DFT (PBE) gives the (111) surface of Rh (Fm-3m) (4.4 Å film) a density of states N(E) averaged over approximately EF ± 0.2 eV of 1.862 states/eV per atom. PBEsol+D3(BJ)-ATM+SOC gives a sheet of 3R-WS2 (R3m) (4 layers) (remark: doubtful) an ionization potential of 4.74 eV. Experimentally, WS2 (R3m) has an ionisation energy of 5.74 eV (film, 1 layer).